First-principles data

1. CsAg3O2 (P-3m1): PBE volume per atom 27.4 A^3/atom
2. gamma-TiCu (P4/nmm, #129): LDA volume per atom 13.3 A^3/atom; vs observed: volume 14.22 Å³/atom (diffraction)
3. Ti2Ag (I4/mmm), on the lattice of Zr2Ag: PBEsol theoretical E_gap 0.00 eV
4. ordered Cu2Sb0.5As0.5 (P4mm, #99), ε_[100] = -1%, uniaxial: PET-OMAD-S (machine-learned potential) volume per atom 14.7 A^3/atom
5. GaScAl2O6 (R3), -0.8% biaxial strain in the (11-20) plane: PBE c-axis lattice parameter 13.39 angstrom, density 4.497 g/cm^3, average nearest-neighbor distance 1.921 angstrom, min. O–1NN distance 1.884 angstrom, maximum first-shell bond length around oxygen 2.203 angstrom, out-of-plane strain ε⊥ for the (11-20) orientation 0.611 %
6. ordered Mg0.2Zn0.8O (R-3m, #166): PBE C44 57.01 GPa, VRH Poisson's ratio 0.318, polycrystalline longitudinal elastic wave velocity vl 6.478 km s⁻¹, transverse acoustic velocity vT in polycrystalline form 3.348 km s⁻¹, Debye temperature from elastic wave velocities 516.5 K
7. SrTiO3 (P63/mmc), +2.4% biaxial strain in the (0001) plane: r2SCAN+D3(BJ) mh* (harmonic average over directions) 1.528 m_0, energy relative to the unstrained structure 14.00 meV per atom, average in-plane normal stress (+ tensile, − compressive) 7.407 GPa
8. Ti2TaNbN4 (R3m, #160), (0001) biaxial strain, ε = +0.8%: PET-OMAD-S (machine-learned potential) volume per atom 10.0 A^3/atom
9. V3W6Co3C2 (Imm2, #44): PBE magnetization M 0.00 Bohr magnetons per atom
10. Mg2Bi (P6/mmm, #191): SevenNet-0 (machine-learned potential) (remark: doubtful: it relaxed to a cell whose proportions differ from the given one's by over 8%) formation enthalpy 0.04 eV atom⁻¹
11. RuCo5Ni (Cm, #8): PET-OMat-S (machine-learned potential) volume per atom 11.3 A^3/atom
12. β-silver telluride: rSCAN DOS within ~0.4 eV of EF 0.041 states/eV per atom
13. hexagonal La2O3 (P-3m1), -2% biaxial strain in the (0001) plane: PBEsol out-of-plane strain ε⊥ for the (0001) orientation 2.567 %
14. rutile hafnium oxide (P4_2/mnm, #136), (001) biaxial strain, ε = +1.5%: PET-OMat-S (machine-learned potential) frequency of the lowest Γ-point optical mode (negative values denote imaginary frequencies) 94.61 cm⁻¹
15. Pt5InP (P4/mmm): PBE density 16.49 g/cm^3, average nearest-neighbor distance 2.561 angstrom, a-axis length 3.994 angstrom, c-axis lattice parameter 7.076 angstrom, first-shell ⟨d⟩ at the Pt site 2.709 angstrom; vs observed: a = 3.95, c = 6.981 Å (powder, Rietveld refinement)
16. HfTaN (Pm), Pm order with 42% unlike pairs: MACE-MPA-0 (machine-learned potential) E − E(Pm order, 50% unlike pairs) 5.288 meV per atom
17. ordered Ge0.25Si0.75 (P3m1, #156), (0001) biaxial strain, ε = +1.5%: GW (G0W0 from PBE) theoretical minimum vertical band gap 0.932 eV
18. La2TaNbO8 (P2, #3): PBE0 theoretical E_gap 5.83 eV
19. RbBiO2 (R-3m): PBE mh* (harmonic average over directions) 1.922 m_0
20. Sr3Nb2TiO9 (P-3m1, #164): WC volume per atom 12.7 A^3/atom
21. Si5CGe4 (Imm2, #44), (001) plane strained biaxially by +1.5%, remaining dimensions unchanged: GFN1-xTB (tight binding) (remark: without LO-TO splitting) highest phonon wavenumber at q = 0 (without LO–TO splitting) 587 cm⁻¹
22. RbLuSe2 (R-3m), +3% uniaxial strain along [0001], other dimensions held: PBEsol theoretical minimum vertical band gap 2.094 eV
23. Pb3TiZr2O9 (Cmmm, #65), pressure: 12 GPa: r2SCAN maximum first-shell bond length around oxygen 2.120 angstrom, volume change -6.167 %
24. ordered Mg0.5Zn0.5O (P-6m2, #187), ε_[0001] = +1.6%, uniaxial: PBEsol low-frequency dielectric constant 15.2
25. WAl (P4/mmm): r2SCAN DOS within ~0.2 eV of EF 0.509 states/eV per atom, Fermi-surface average of vF 8.053 10⁵ m/s
26. AlZrCN (P4/mmm, #123), (001) biaxial strain, ε = +0.75%: PET-OMAD-S (machine-learned potential) frequency of the lowest Γ-point optical mode (negative values denote imaginary frequencies) 116.5 cm⁻¹
27. 2H-silicon carbide (P6_3mc, #186), (0001) biaxial strain, ε = +1.5%: r2SCAN frequency of the lowest Γ-point optical mode (negative values denote imaginary frequencies) 269.9 cm⁻¹
28. rock-salt VO (Fm-3m): r2SCAN (remark: not the ground state; doubtful) volume per atom 9.1 A^3/atom; vs observed: volume 8.57 Å³/atom (diffraction)
29. Sc2SbFeO6 (Cm, #8): PET-OMat-S (machine-learned potential) (remark: without LO-TO splitting) highest phonon wavenumber at q = 0 (without LO–TO splitting) 683 cm⁻¹
30. Ru3Ni (P-6m2, #187), (0001) biaxial strain, ε = +2%: PBE volume per atom 13.6 A^3/atom
31. CdGeO2 (P4mm, #99), pressure: 1 GPa: r2SCAN+rVV10 mh* (harmonic average over directions) 0.911 m_0
32. ordered Si2.5Ge0.5N4 (Cc, #9): HSE06@PBE theoretical minimum vertical band gap 5.717 eV